Simulation summary

Task: estimate the r2SCAN result for Ti4TaC4 (space group I4/m).
Answer: formation enthalpy -0.9 eV per atom

Q: What does r2SCAN give for RbAgIn (space group P21/m)?
A: The formation enthalpy is -0.1 eV per atom.

Task: estimate the HSE06 result for ErBi3O6 (space group R-3).
Answer: formation enthalpy -1.7 eV per atom

Task: estimate the r2SCAN result for Y2Ni3Zn (space group R-3m).
Answer: formation enthalpy -0.3 eV per atom

Q: What does PBEsol give for Sc3O (space group P6322)?
A: The formation enthalpy is -1.5 eV per atom.

Q: What does r²SCANh give for chalcopyrite MgSnAs2?
A: The formation enthalpy is -0.4 eV per atom.

Task: estimate the HSE06 result for Ca8Al8O19 (space group Cm).
Answer: formation enthalpy -3.0 eV per atom

Experiment gives Cu2ZnSnS4 (I-4) a formation enthalpy of -467.6 kJ/mol.
Task: estimate the r²SCANh result for Cu2ZnSnS4 (space group Pmn21).
Answer: formation enthalpy -0.6 eV per atom

Task: estimate the r2SCAN result for PtGeBi (space group P2/m).
Answer: formation enthalpy -0.2 eV per atom

Task: estimate the revTPSS result for CaPdSi (space group P2_1/c).
Answer: formation enthalpy -0.8 eV per atom

Task: estimate the r2SCAN result for Sr2NiRh2 (space group Cmce).
Answer: formation enthalpy -0.2 eV per atom

Q: What does r2SCAN give for CoSi26C27 (space group F-43m)?
A: The formation enthalpy is -0.2 eV per atom.